Measurements on unstrained WO3 (P4/nmm) find a = 5.303, c = 3.935 Å (diffraction). Measurements on unstrained WO3 (monoclinic, P21/c) find a density of 7.2 g/cm³.
Task: estimate the GGA-PBE result for α-WO3 (No. 129) (-4.5% equibiaxial strain in (110)).
Answer: cell length a 5.266 angstrom, unit cell dimension c 3.805 angstrom, D_calc 7.308 g/cm3, average nearest-neighbor distance ⟨dNN⟩ 1.820 angstrom, d_max from O to its first coordination shell 1.926 angstrom and (110) out-of-plane strain 0.703 %

Q: What does LDA give for MgZn2Se3 (P3m1)?
A: The average electron effective mass is 0.10 m_e.

Task: estimate the PET-OMat-S (machine-learned potential) result for Ga3Al2Sb3Bi2 (R3m).
Answer: wavenumber of the lowest-lying optical phonon at the Brillouin zone centre (negative if imaginary) 28.67 1/cm

Task: estimate the PET-MAD-S 1.6 (machine-learned potential) result for SnCSi6 (No. 160).
Answer: B0 96 GPa

Task: estimate the GGA-PBE result for a sheet of W2S3Se (+2% biaxial strain in its plane).
Answer: average nearest-neighbor distance ⟨dNN⟩ 2.452 angstrom, distance between the outermost atomic planes 3.257 angstrom, shortest bond length from W to its first coordination sphere 2.425 angstrom and d_max from W to its first coordination shell 2.561 angstrom

Task: estimate the GW (G₀W₀@PBE) result for SnZrS3Se (No. 156) (+1.5% equibiaxial strain in (0001)).
Answer: calculated direct band gap 1.945 eV

Task: estimate the TPSS result for cristobalite-type BAsO4 (+1.5% equibiaxial strain in (001)).
Answer: calculated energy band gap 4.49 eV

Task: estimate the rigid-ion Morse (force field) result for ZnMgO2 (No. 156) (under biaxial strain of +3% in the (0001) plane, other dimensions fixed).
Answer: strain energy Es 19.39 meV atom⁻¹ and direction-averaged in-plane stress σip (positive for tension) 8.130 GPa